{"formula": "Cu2HgGeTe2SSe", "sg": "Cm", "case": "uniaxial strain ε = +1.2% along [001]", "xc": "DFT-HSE06", "average volume per atom [Å3/atom]": 25.4}
{"formula": "Mn2WSi", "sg": "Ama2", "xc": "DFT-r2SCAN", "remark": "doubtful: a missing or small moment may come from starting with too little spin, or none", "energy of mixing ΔE_mix (reference states: Mn3Si and W3Si, both in space group Pm-3n) [meV atom⁻¹]": 103.7}
{"formula": "AgCuBi", "sg": "I4mm", "xc": "DFT-PBEsol", "E_form [eV/atom]": 0.20}
{"formula": "BaNiPF", "sg": "P4/nmm", "case": "ε_biax = -0.8% in the (001) plane", "xc": "r²SCAN+SOC", "density of states within about 0.2 eV of the Fermi energy [states/eV per atom]": 0.383, "strain energy [meV atom⁻¹]": 0.691, "mean in-plane stress (negative in compression) [GPa]": -0.862}
{"formula": "MgTlO6I", "sg": "P312", "case": "at 16 GPa", "xc": "DFT-PBEsol", "calculated electronic band gap [eV]": 0.91}
{"formula": "ordered Sn0.25Si0.25Ge0.5", "sg": "Pm", "xc": "DFT-PBEsol", "softest optical mode frequency at q = 0 (negative if unstable) [cm^-1]": 42.63}
{"formula": "palmierite-type strontium orthovanadate", "case": "ε_biax = +1.5% in the (10-10) plane", "xc": "r²SCAN+SOC", "calculated lowest direct bandgap [eV]": 4.223, "lab value": "unstrained Sr3V2O8 (R-3m): optical gap = 3.75 eV (powder, diffuse reflectance edge)"}
{"formula": "WRuAl2", "sg": "I4/mmm", "case": "fixed WRuNi2 cell", "xc": "DFT-r2SCAN", "product of resistivity and electron mean free path in the ab plane [10⁻¹⁶ Ω m²]": 6.111, "bulk resistivity × MFP, c direction [10⁻¹⁶ Ω m²]": 6.944}